Simulation summary

transjordanite (Ni2P) by rev-vdW-DF2 => volume per atom 11.1 Å³/atom; vs lab value: volume = 11.17 Å³/atom (diffraction)
Pd15P2 (R-3, No. 148) by rev-vdW-DF2 => volume per atom 15.0 Å³/atom; vs lab value: volume = 14.65 Å³/atom (diffraction)
L12 Zn3Nb by rev-vdW-DF2 => volume per atom 15.0 Å³/atom; vs lab value: volume = 15.22 Å³/atom (diffraction)
alpha-Pt2Si by rev-vdW-DF2 => volume per atom 15.7 Å³/atom; vs lab value: volume = 15.49 Å³/atom (diffraction)